{"formula": "K2CaSn2S4", "sg": "C2/m, no. 12", "xc": "SCAN0", "calculated largest Eg near the Fermi energy [eV]": 2.393, "calculated HOMO-LUMO energy gap ΔEHL [eV]": 2.393}
{"formula": "Be2HgZn3Te6", "sg": "Cm, no. 8", "xc": "hybrid DFT (HSE06)", "calculated largest Eg near the Fermi energy [eV]": 1.919, "calculated HOMO-LUMO energy gap ΔEHL [eV]": 1.919}
{"formula": "Cd3Zn2S3Te2", "sg": "Cm, no. 8", "xc": "WC", "calculated largest Eg near the Fermi energy [eV]": 0.428, "calculated HOMO-LUMO energy gap ΔEHL [eV]": 0.428}
{"formula": "Cu2ZnI4", "sg": "I-42m, no. 121", "case": "Ca on the Cu site (CaCu), 1 in 10", "xc": "hybrid DFT (HSE06)", "calculated largest Eg near the Fermi energy [eV]": 2.788, "calculated HOMO-LUMO energy gap ΔEHL [eV]": 0.000, "expt.": "Cu2ZnI4 (I-42m): band gap 3.1 eV (film, optical absorption)"}